Crystal; Space group; measured; Theory; Lattice parameter a [angstrom]; c lattice constant [angstrom]
wurtzite gallium(III) phosphide; P6_3mc; GaP (P63mc): a = 3.839, c = 6.34 Å (nanostructure, powder X-ray diffraction); DFT-PBE; 3.880; 6.394